Simulation summary

With DFT-r2SCAN, we obtain for a freestanding sheet of MoReS4 (biaxial in-plane strain ε = +0.8%) (remark: doubtful: the average over energy may be far from the value at the Fermi level itself, and can even change the other way) a density of states N(E) averaged over approximately EF ± 0.2 eV of 0.550 states/eV per atom. Calculations on Ta4WC5 (I4/m) with DFT-PBEsol yield a density of states N(E) averaged over approximately EF ± 0.2 eV of 0.347 states/eV per atom. Calculations on WV3P4 (#164) with DFT-PBEsol yield a density of states N(E) averaged over approximately EF ± 0.2 eV of 0.445 states/eV per atom. Calculations on SnSi2Ge3 (#156) (uniaxially strained by +2.4% along [1-100]) with SCAN yield a density of states N(E) averaged over approximately EF ± 0.2 eV of 0.026 states/eV per atom. With DFT-r2SCAN, we obtain for RuMoN2 (#156) a density of states N(E) averaged over approximately EF ± 0.2 eV of 0.647 states/eV per atom and an average vF of 2.264 10⁵ m/s. Calculations on TaTiO4 (Cmmm) (-0.75% biaxial strain in the (100) plane) with WC yield a density of states N(E) averaged over approximately EF ± 0.2 eV of 0.533 states/eV per atom, a spin polarisation near the Fermi level of 44.54 % and a maximum site-projected spin moment of 0.417 μ_B. Calculations on NaTiNb2O6 (#123) with DFT-PBEsol (remark: doubtful) yield a density of states N(E) averaged over approximately EF ± 0.2 eV of 0.369 states/eV per atom and a spin polarisation near the Fermi level of 49.19 %. Calculations on Bi2RuFeO6 (#12) (at 1.5 GPa) with DFT-r2SCAN yield a density of states N(E) averaged over approximately EF ± 0.2 eV of 0.306 states/eV per atom, a spin polarisation near the Fermi level of -86.97 % and a maximum site-projected spin moment of 3.997 μ_B. With SCAN, we obtain for FeNiB (#69) (uniaxially strained by +3% along [001]) a density of states N(E) averaged over approximately EF ± 0.2 eV of 0.545 states/eV per atom, a spin polarisation near the Fermi level of -42.08 % and a maximum site-projected spin moment of 2.333 μ_B. Calculations on bcc Zr with DFT (LDA) yield a density of states N(E) averaged over approximately EF ± 0.2 eV of 1.807 states/eV per atom and an average vF of 4.013 10⁵ m/s. Calculations on TiGe (#225) with RPBE yield a density of states N(E) averaged over approximately EF ± 0.2 eV of 0.328 states/eV per atom and an average vF of 3.463 10⁵ m/s. With r²SCAN+rVV10, we obtain for hcp Cu a density of states N(E) averaged over approximately EF ± 0.2 eV of 0.305 states/eV per atom and an average vF of 10.50 10⁵ m/s. With PBEsol+SOC, we obtain for V3BiSb (#166) ((0001) plane strained biaxially by +1%) a density of states N(E) averaged over approximately EF ± 0.2 eV of 1.093 states/eV per atom. With DFT-PBE, we obtain for Ti3HfCP3 (#160) (uniaxially strained by -1.5% along [0001]) a density of states N(E) averaged over approximately EF ± 0.2 eV of 0.492 states/eV per atom, an elastic strain energy of 1.822 meV per atom and a stress along the uniaxial loading direction (positive for tension) of -2.508 GPa. Calculations on Ba2RuNbO6 (#123) with DFT-PBEsol yield a density of states N(E) averaged over approximately EF ± 0.2 eV of 0.326 states/eV per atom, a spin polarisation near the Fermi level of -13.25 % and a maximum site-projected spin moment of 0.724 μ_B. With DFT-PBE, we obtain for ordered Ge0.25Si0.75C (#8) a density of states N(E) averaged over approximately EF ± 0.2 eV of 0.161 states/eV per atom. With DFT-PBE, we obtain for MnNiAs (#189) (at 6 GPa) a density of states N(E) averaged over approximately EF ± 0.2 eV of 0.757 states/eV per atom, a spin polarisation near the Fermi level of -46.95 % and a maximum site-projected spin moment of 2.542 μ_B. Calculations on PdPtGe (#38) (shear strain of +3.6% between the [010] and [001] directions) with PW91 yield a density of states N(E) averaged over approximately EF ± 0.2 eV of 0.235 states/eV per atom. Calculations on Ca2CuO3 (Immm) (+3.6% shear strain between [001] and [100]) with SCAN yield a density of states N(E) averaged over approximately EF ± 0.2 eV of 0.116 states/eV per atom. With DFT-PBEsol, we obtain for TiC (#194) ((10-10) plane strained biaxially by -2%) a density of states N(E) averaged over approximately EF ± 0.2 eV of 0.126 states/eV per atom, an elastic strain energy of 10.60 meV per atom and an average in-plane stress (tensile positive) of -7.351 GPa. With PBE+D3(BJ), we obtain for ReWS3Se (#156) a density of states N(E) averaged over approximately EF ± 0.2 eV of 0.407 states/eV per atom. Calculations on RhPd2Ni (#25) (in the CoPd2Ni lattice) with DFT-PBEsol yield a density of states N(E) averaged over approximately EF ± 0.2 eV of 1.732 states/eV per atom, an average vF of 2.273 10⁵ m/s, a spin polarisation near the Fermi level of -7.53 % and a maximum site-projected spin moment of 0.501 μ_B. With DFT-PBEsol, we obtain for MnFePd6 (#123) (in the MnFeNi6 lattice) a density of states N(E) averaged over approximately EF ± 0.2 eV of 0.713 states/eV per atom, a spin polarisation near the Fermi level of -5.51 % and a maximum site-projected spin moment of 3.202 μ_B. Calculations on ScBN2 (#187) (in the AlBN2 lattice) with DFT (LDA) (remark: doubtful) yield a density of states N(E) averaged over approximately EF ± 0.2 eV of 0.079 states/eV per atom. With LAK, we obtain for CrTiCN (#123) (remark: not the ground state) a density of states N(E) averaged over approximately EF ± 0.2 eV of 0.214 states/eV per atom, an average vF of 3.871 10⁵ m/s, a spin polarisation near the Fermi level of 43.39 % and a maximum site-projected spin moment of 2.445 μ_B. With DFT-r2SCAN, we obtain for InGaNAs (#156) ((11-20) plane strained biaxially by -0.5%) a density of states N(E) averaged over approximately EF ± 0.2 eV of 0.077 states/eV per atom, an elastic strain energy of 0.562 meV per atom and an average in-plane stress (tensile positive) of -0.923 GPa. Calculations on Nb2CN (P4/mmm) with DFT-r2SCAN yield a density of states N(E) averaged over approximately EF ± 0.2 eV of 0.431 states/eV per atom and an average vF of 7.976 10⁵ m/s. With DFT-PBE, we obtain for Hf3Zr2C4N (#8) a density of states N(E) averaged over approximately EF ± 0.2 eV of 0.157 states/eV per atom. With rVV10, we obtain for Sr2CoWS6 (#225) a density of states N(E) averaged over approximately EF ± 0.2 eV of 0.410 states/eV per atom, a spin polarisation near the Fermi level of 4.34 % and a maximum site-projected spin moment of 1.082 μ_B. With DFT-PBEsol, we obtain for Mn2Fe3Pt3 (#25) (remark: doubtful) a density of states N(E) averaged over approximately EF ± 0.2 eV of 1.031 states/eV per atom, a spin polarisation near the Fermi level of 19.16 % and a maximum site-projected spin moment of 2.665 μ_B. Calculations on Mn2Au (#139) with DFT-PBEsol (remark: not the ground state) yield a density of states N(E) averaged over approximately EF ± 0.2 eV of 0.718 states/eV per atom, an average vF of 3.859 10⁵ m/s, a spin polarisation near the Fermi level of 1.92 % and a maximum site-projected spin moment of 3.228 μ_B. When Mn2Au (I4/mmm) is measured, the ordered moment is 4 μB (for Mn, roughly, by neutron diffraction, on a powder). With DFT-PBE, we obtain for CuIn2 (#38) (at 2 GPa) a density of states N(E) averaged over approximately EF ± 0.2 eV of 0.389 states/eV per atom.